PET-OMAD-S (machine-learned potential) predicts that HfSH2 [R3m] has a polycrystalline shear modulus in the Voigt-Reuss-Hill approximation of 97.15 GPa, a Young's modulus (Voigt–Reuss–Hill average) of 234.5 GPa, a stiffness matrix element C11 of 267.1 GPa, a stiffness matrix element C12 of 62.44 GPa, a stiffness matrix element C13 of 58.64 GPa and a stiffness matrix element C33 of 308.3 GPa.
r2SCAN predicts that KNaLi2Be4P4 [C2/m, no. 12] has a low-frequency dielectric constant of 12.9.
HSE06 predicts that CaGa2TiO6 [R3, no. 146] has a calculated band gap of 5.00 eV.
PBEsol predicts that SrIr2As2 [I4/mmm] has a formation energy from the elements of -0.60 eV atom⁻¹.
HSE06 gives SrCa3Ag8 [Cm, no. 8] a V/N of 24.6 Å3/atom.
rSCAN predicts that TiV2Ir [F-43m, no. 216] has a density of states N(E) averaged over approximately EF ± 0.2 eV of 0.748 states/eV per atom and a mean Fermi velocity ⟨vF⟩ of 3.701 10⁵ m/s.
HSE12s+SOC gives W8NbMo [P-1, no. 2] ((001) in-plane biaxial strain of -4.5%) a V/N of 15.1 Å3/atom.
r2SCAN gives K4H2O2BrCl [Pm, no. 6] a mean distance between the K site and its first-shell neighbors of 2.885 Å.
r2SCAN+rVV10 predicts that HfTiSe2Te2 [P3m1, no. 156] ((0001) in-plane biaxial strain of -2%) has a lowest zone-center optical phonon frequency (negative if imaginary) of 22.13 cm⁻¹.
PBEsol gives CdCN2 [R-3m, no. 166] ((0001) in-plane biaxial strain of -0.5%) a strain energy of 0.268 meV/atom and an average in-plane stress (tensile positive) of -0.665 GPa.
PET-OMat-S (machine-learned potential) gives ceria (CeO2) [Fm-3m, no. 225] a Tr(κL)/3 at 300 K of 11.64 W m-1 K-1 and a lattice thermal conductivity (κxx + κyy + κzz)/3 at 300 K with one isotope per element of 11.65 W m-1 K-1. Experimentally, CeO2 (Fm-3m) has a thermal conductivity of 10.8 W/(m K) (300 K).
HSE06 predicts that half-Heusler ScRhTe ((001) in-plane biaxial strain of +2.25%) (remark: without LO-TO splitting) has a highest phonon wavenumber at q = 0 (without LO–TO splitting) of 236 cm⁻¹.
HSE06 gives HfPd2In [Fm-3m] a lowest zone-center optical phonon frequency (negative if imaginary) of 82.92 cm⁻¹.
r2SCAN predicts that MgScIrNi [F-43m, no. 216] has a lowest zone-center optical phonon frequency (negative if imaginary) of 144.5 cm⁻¹, an electron-phonon coupling parameter of 0.088 and an electronic mean free path ℓ at 300 K of 27.61 nm.
HISS gives ZnRhF6 [R-3, no. 148] ((0001) in-plane biaxial strain of +1.6%) a V/N of 13.2 Å3/atom.
WC predicts that Ba2Zn4Bi3P [C222, no. 21] (remark: doubtful) has a density of states N(E) averaged over approximately EF ± 0.2 eV of 0.252 states/eV per atom.